DFT results

Crystal  Space group  Theory  V/N [Å3/atom]  measured
GeBr2  P-3m1  rev-vdW-DF2  29.4  GeBr2 (P21/c): volume 30.49 Å³/atom (diffraction)
KCuC₂  No. 131  PET-OMat-S (machine-learned potential)  23.4  volume 22.92 Å³/atom (diffraction)